Computed values

formula	symmetry	case	theory	enthalpy of formation [eV/atom]	observed
cesium platinum antimonide (CsPt₂Sb₂)	I4/mmm	-	r2SCAN+rVV10	-0.5	-
YTeCl	P2₁/m	-	vdW-DF-cx	-1.8	-
barium lutetium selenide (BaLu₂Se₄)	Pnma	-	r2SCAN+rVV10	-2.2	-
Ba2NiThO6	Fm-3m	-	r2SCAN+U	-2.7	-
Ba2Bi	P63/mmc	-	PBE	-0.7	-
Pt2In2Sn	P63/mmc	-	LDA	-0.5	-
samarium hafnium oxide (Sm₂Hf₂O₇)	Fd-3m	-	r2SCAN	-3.8	-
Si₂Se₃F₂	Pmn2₁	-	r2SCAN+rVV10	-1.4	-
YNi4Zn2	P42/mnm	-	r2SCAN	-0.3	-
rubidium palladium arsenide (Rb₂PdAs₂)	Cmcm	-	r2SCAN+rVV10	-0.6	-
lead oxide (PbO)	P6₃mc	-	r2SCAN+rVV10	-1.0	PbO (litharge, P4/nmm): formation enthalpy -219 kJ/mol (298 K)
Ni6InSb	P4/mmm	-	r2SCAN	-0.1	-
rock salt CsCl	-	-	r2SCAN+rVV10	-2.3	CsCl (Pm-3m): formation enthalpy -443.1 kJ/mol (298.15 K, evaluated thermochemical data)
calcium bismuth iodide (Ca₂BiI)	Fd-3m	-	r2SCAN	-1.4	-
Tb₂HfN₂S₂	Cmce	-	r2SCAN	-2.1	-
PbSbO2Br	I4mm	-	rev-vdW-DF2	-1.3	-
Pb(AsF₆)F₃	P-1	-	optB86b-vdW	-2.0	-
SrCd2Br6	R-3	-	vdW-DF3-opt2	-1.3	-
LuO(OH)	P2₁/m	-	r2SCAN	-2.8	-
RbLaSe2	R-3m	-	r2SCAN+rVV10	-2.1	-
ReSbO₆	R-3	-	r2SCAN+rVV10	-1.5	-
magnesium nickel carbide (MgNi₃C)	Pm-3m	-	r2SCAN	-0.1	-
ThAu2	P6/mmm	-	r2SCAN	-0.8	-
tungsten boride (W₃B)	Cmcm	no spin	r2SCAN	-0.2	-
osmium aluminum silicide (Os₄AlSi₃)	I4/mmm	-	r2SCAN	-0.4	-
Ca₂P₂O₇	P2₁/c	-	r2SCAN	-3.0	formation enthalpy -3336.7 kJ/mol (α, 298 K)
barium calcium aluminum silicide (Ba₂Ca₂Al₃Si₃)	Amm2	-	PBE	-0.4	-
lithium protactinium oxide (LiPaO₃)	Pm-3m	-	r2SCAN	-3.1	-
nickel tin telluride (Ni₉Sn₂Te₂)	I4mm	-	r2SCAN	-0.1	-
ferroelectric LiNbO3	R3c	-	r2SCAN+rVV10	-2.8	formation enthalpy -1365.2 kJ/mol, or -2.8299 eV/atom (hexagonal, 298 K)
vanadium boride (V₃B₂)	P4/mbm	-	r2SCAN	-0.8	formation enthalpy -72.6 kcal/mol (298 K)
intermetallic La₂Cu₂Pb	P4/mbm	-	r2SCAN	-0.4	-